Calculated properties

formula	symmetry	system	method	remark	result	experiment
ReSSe	I-4m2	N substituting for S, 1 in 8	r²SCAN	-	calculated widest DOS gap near the Fermi level EF 0.517 eV; calculated HOMO-LUMO energy gap ΔEHL 0.000 eV	undoped ReSSe (alloy, P-1): optical gap = 1.39 eV (exciton peak in optical absorption)
Zn3GaAl12	P4/mmm	neutral Ga-on-Al antisite (site 5 of 5), 32-atom cell	r²SCAN	-	mean radial displacement of the defect's first coordination shell (positive outward) 0.017 Å; greatest distance moved by any host atom 0.050 Å	-
trigonal ClSbTe	P3m1, No. 156	neutral Te on the Cl site, 27-atom cell	TM	doubtful: the moment doesn't fit the electron count, so bands are partly filled on this k-mesh	total spin magnetic moment of the cell 0.764 μB; maximum site-projected spin moment 0.168 μB	-
trigonal CN3Nb2V2 (11-20)	P3m1, No. 156	5.8 Å film	r²SCAN	-	electronic DOS in a window of about ±0.2 eV centered on the Fermi energy 0.288 states/eV per atom; spin polarisation of the electronic states near the Fermi level 44.00 %; maximum site-projected spin moment 1.249 μB	-
orthorhombic C2OZr6	Pnnm, No. 58	-	PBEsol	-	bulk modulus K 154 GPa	-
Ni5GeAs2	-	(001) film, about 11 Å thick (on the ordered crystal's own axes), with Sb for the outermost As	HSE06	-	vacuum work function 4.8 eV	-
tetragonal GaPtSi (100)	P4/nmm, No. 129	10.2 Å film	mTASK	-	vacuum work function 4.5 eV	-
monoclinic Ca2GeRhSn	C2/m, No. 12	-	PBEsol	-	formation energy from the elements -0.7 eV per atom	-